C6H16N2O6 (P21): theory against experiment

### Volume
| source | value | notes |
|---|---|---|
| r2SCAN+rVV10 | 8 Å³/atom | calculated |
| experiment | 8.25 Å³/atom | 293 K, diffraction |